DFT results

crystal & space group & expt. & theory & remark & result \\
\hline
BaI4O12Pd & P1, triclinic & - & HSE06+D3 & - & lattice constant a 5.677 Å; lattice constant b 7.231 Å; lattice constant c 7.967 Å; cell angle α 105.39 degrees; cell angle β 93.66 degrees; cell angle γ 112.49 degrees \\
Mn3Si & Fm-3m & formation enthalpy -103 kJ/mol (298 K) & GGA-PBEsol & - & formation energy -0.33 eV/atom \\
rutile magnesium difluoride & P42/mnm, tetragonal & formation enthalpy -1124.2 kJ/mol (sellaite, 298.15 K) & optB86b-vdW & - & formation energy -3.69 eV/atom \\
Tl2Cu2SnS4 & Ibam & - & PBE0 & - & calculated least direct gap 2.44 eV \\
ferrous aluminate & Fd-3m, cubic & formation enthalpy -2.9116 eV/atom & GGA-PBE & - & formation energy -2.37 eV/atom \\
covellite copper(II) sulphide & P63/mmc, hexagonal & - & r2SCAN+D4 & the same as without the splitting, since it is a metal in r²SCAN+D4 & highest phonon at Γ with LO-TO splitting 458 cm⁻¹ \\
1T-titanium(IV) selenide & - & a = 3.54, c = 6.01 Å (1T) & revPBE & it relaxed far from the starting structure & lattice constant a 3.574 Å; lattice constant c 9.089 Å \\
rock-salt lanthanum monosulphide & - & volume 25.08 Å³/atom (diffraction) & rVV10 & - & volume 26.0 Å³/atom \\
Ba3Se7Th & Imm2, orthorhombic & - & r2SCAN+D4 & - & formation energy -1.92 eV/atom \\
B2HfO5 & P21/c, monoclinic & - & r2SCAN meta-GGA & - & volume 8.5 Å³/atom \\
EuZn2P2 & P-3m1 & - & HSEsol & - & calculated least direct gap 1.19 eV \\
barium manganese tetrafluoride & Cmc21, orthorhombic & a = 4.219, b = 15.098, c = 6.001 Å (245 K, diffraction, on the paper's own axes) & HSE06 hybrid DFT & - & lattice constant a 4.227 Å; lattice constant b 15.313 Å; lattice constant c 6.010 Å \\